We ran DFT (PBE) on GeMnNb (P-62m) and found that its density of states within about 0.2 eV of the Fermi level is 0.995 states/eV per atom, its spin polarisation near the Fermi level is -45.36 % and its largest spin moment on one atom is 2.370 μB.

When AgLaSeTe (R3m) is calculated with PET-MAD-S 1.6+D3(BJ) (machine-learned potential) (remark: doubtful: it relaxed to a cell whose proportions differ from the given one's by over 8%; without LO-TO splitting), the highest zone-center phonon frequency is 147 cm-1.

We ran PET-OMat-S (machine-learned potential) on Ga<sub>2</sub>LiSc<sub>2</sub> (P4/mbm) ((100)-plane biaxial strain: +2.4%) and found that its volume is 19.9 Å³/atom.

We ran DFT (LDA) on C<sub>3</sub>Ge<sub>2</sub>Pb<sub>3</sub>Sn<sub>2</sub> (R3m) and found that its volume is 21.1 Å³/atom.

When P (Cmce) (+2.4% biaxial strain in the (010) plane) is calculated with DFT (LDA), the density of states within about 0.2 eV of the Fermi level is 0.047 states/eV per atom.

We ran DFT (LDA) on hcp Cu (P63/mmc) (at 9 GPa) and found that its volume is 10.6 Å³/atom. Experimentally, Cu (Fm-3m) at ambient pressure has a volume of 11.58 Å³/atom (diffraction).

When Al<sub>2</sub>InN<sub>4</sub>Y (P-42m) is calculated with PET-OMat-S (machine-learned potential), the shear modulus (Hill average) is 58.55 GPa, the Young's modulus (Hill average) is 154.8 GPa, the elastic constant C11 is 200.9 GPa, the elastic constant C12 is 109.3 GPa, the elastic constant C13 is 119.6 GPa and the elastic constant C33 is 203.9 GPa.

We ran DFT (PBE) on BiNiO<sub>3</sub> (P4mm) and found that its volume is 11.8 Å³/atom.

When S<sub>2</sub>TeZn<sub>3</sub> (I-4m2) ((001)-plane biaxial strain: -4.5%) is calculated with DFT (LDA) (remark: without LO-TO splitting), the highest zone-center phonon frequency is 357 cm-1.

When orthorhombic tridymite (O<sub>2</sub>Si) (C222<sub>1</sub>) (uniaxial strain ∥ [100]: +1.5%) is calculated with PBEsol+D3, the energy relative to the unstrained cell is 0.533 meV/atom and the uniaxial stress, positive in tension is 0.856 GPa.

When CuAu-ordered GaInP<sub>2</sub> is calculated with PET-MAD-S 1.6 (machine-learned potential), the formation energy is -0.42 eV/atom.

When KO<sub>2</sub>Y (R-3m) is calculated with PET-OMat-S (machine-learned potential) (remark: without LO-TO splitting), the highest zone-center phonon frequency is 460 cm-1.

When Al5PAs4 (Cm) (on the lattice of Ga5PAs4) is calculated with DFT (PBEsol) (remark: doubtful), the mean electron effective mass is 0.31 m_e.

We ran PET-OMat-S (machine-learned potential) on Cd<sub>3</sub>Na<sub>2</sub>Se<sub>4</sub> (P-43m) and found that its bulk modulus is 32 GPa.

We ran MACE-MPA-0 (machine-learned potential) on Mn2CoNi (P4/mmm) (+1.2% shear strain between [100] and [001]) and found that its energy relative to the unstrained cell is 0.704 meV/atom and its shear stress is 1.529 GPa.

We ran DFT (PBE) on CePdGa6 (P4/mmm) and found that its density is 7.197 g/cm³, its mean distance to the nearest neighbour is 2.633 Å, its lattice constant a is 4.387 Å, its lattice constant c is 7.969 Å and its mean distance from the Ce site to its 16 nearest neighbours is 3.367 Å. In experiments on CePdGa6 (P4/mmm), a = 4.35, c = 7.922 Å (single crystal, single-crystal X-ray diffraction).

We ran LDA (VWN) on Ni2Ge (P63/mmc) (at 3 GPa) and found that its theoretical band gap is 0.00 eV.

When AsO<sub>8</sub>TaY<sub>2</sub> (Cm) is calculated with MACE-MPA-0 (machine-learned potential), the bulk modulus is 145 GPa.

We ran PBE+D3(BJ) on Bi<sub>2</sub>S<sub>3</sub>Sb<sub>2</sub>Se<sub>3</sub> (R3m) (uniaxial strain ∥ [1-100]: +0.5%) and found that its mean electron effective mass is 0.19 m_e.

We ran DFT (PBE) on Ge<sub>2</sub>Ni<sub>9</sub>Tb (I4<sub>1</sub>/amd) and found that its lattice constant a is 9.875 Å and its lattice constant c is 6.258 Å.

When Na2MgHg (P63/mmc) is calculated with PET-MAD-S 1.6 (machine-learned potential), the shear modulus (Hill average) is 7.57 GPa, the Young's modulus (Hill average) is 20.31 GPa, the elastic constant C11 is 35.96 GPa, the elastic constant C12 is 25.15 GPa, the elastic constant C13 is 11.97 GPa and the elastic constant C33 is 28.02 GPa.

We ran DFT (r2SCAN) on LuVMo2 (P2/m) (on the lattice of ScVMo2) and found that its theoretical band gap is 0.00 eV.

When Al<sub>2</sub>GaP<sub>5</sub>Sc<sub>2</sub> (Imm2) is calculated with DFT (LDA), the theoretical band gap is 1.04 eV.

When CdI2-type Te<sub>2</sub>V is calculated with r2SCAN+rVV10, the density of states within about 0.2 eV of the Fermi level is 0.645 states/eV per atom, the mean Fermi velocity is 2.652 10⁵ m/s, the spin polarisation near the Fermi level is 72.32 % and the largest spin moment on one atom is 1.509 μB.

We ran vdW-DF2 on Se<sub>4</sub>VZr (P-6m2) and found that its net magnetic moment is 0.17 μB/atom.

When Hf<sub>2</sub>S<sub>8</sub>TiZr (Pmm2) (at 4.5 GPa) is calculated with DFT (PBEsol), the theoretical smallest direct gap is 0.541 eV.

We ran GW (G₀W₀@PBE) on cubic perovskite O<sub>3</sub>PbSn and found that its theoretical band gap is 2.64 eV. In the lab, O3PbSn (Fd-3m) shows a band gap of 2.8 eV (powder, UV-vis diffuse reflectance).

We ran DFT (PBEsol) on NbCo2 (Fd-3m) (on the lattice of MoCo2) and found that its density of states within about 0.2 eV of the Fermi level is 1.444 states/eV per atom and its largest spin moment on one atom is 0.000 μB.

When Mg3Pb3Zn2S8 (C2/m) is calculated with MACE-MPA-0+D3(BJ) (machine-learned potential), the formation energy is -0.93 eV/atom.

We ran DFT (r2SCAN) on As<sub>2</sub>Ga<sub>5</sub>InSb<sub>4</sub> (P3m1) and found that its lattice constant a is 4.287 Å, its lattice constant c is 20.98 Å, its density is 5.471 g/cm³ and its mean distance to the nearest neighbour is 2.572 Å.

We ran DFT (r2SCAN) on tetragonal O<sub>3</sub>PbV ((110)-plane biaxial strain: +0.8%) and found that its lattice constant a is 3.796 Å, its lattice constant c is 4.806 Å, its density is 7.340 g/cm³, its mean distance to the nearest neighbour is 1.939 Å, its shortest distance from Pb to its first shell of neighbours is 2.403 Å and its longest distance from Pb to its first shell of neighbours is 2.403 Å. In experiments on unstrained O3PbV (tetragonal, P4mm), a = 3.8, c = 4.67 Å.

We ran PET-OMat-S (machine-learned potential) on HfN<sub>2</sub>Zr (P-6m2) and found that its volume is 12.2 Å³/atom.